Simulation summary

hybrid DFT (HSE06) predicts that HfSiO4 in I-4m2 has a calculated E_g (direct) of 5.560 eV.

hybrid DFT (HSE06) gives Al2BaO4 in P6_322 (ε_[1-100] = +0.75%, uniaxial) a calculated E_g (direct) of 5.739 eV, an energy relative to the unstrained structure of 0.298 meV atom⁻¹ and an applied uniaxial stress (σ > 0 for tension) of 0.853 GPa. In experiments on Al2BaO4 (P63), the optical gap is 6.5 eV (roughly, at 10 K, by ultraviolet excitation spectroscopy, on a powder).

DFT (r2SCAN) gives CuK3O2 in Ibam a calculated E_g (direct) of 1.867 eV.

DD-PBE0 predicts that monoclinic AsSi in C2/m (at p = 3 GPa) has a calculated E_g (direct) of 1.018 eV. In experiments on AsSi (C2/m) at ambient pressure, the band gap is 1.45 eV (powder, diffuse reflectance).

HISS predicts that Ga2O4Sr in Fd-3m has a calculated E_g (direct) of 4.965 eV.

DD-r2SCANH gives CaFHO in R3m (under biaxial strain of -0.8% in the (0001) plane) a calculated E_g (direct) of 9.749 eV.

hybrid DFT (HSE06) gives GeSi in Pnnm a calculated E_g (direct) of 1.074 eV.

DD-PBE0 predicts that Ba4S3O in C2/m (on the lattice of Ra4S3O) has a calculated E_g (direct) of 3.812 eV.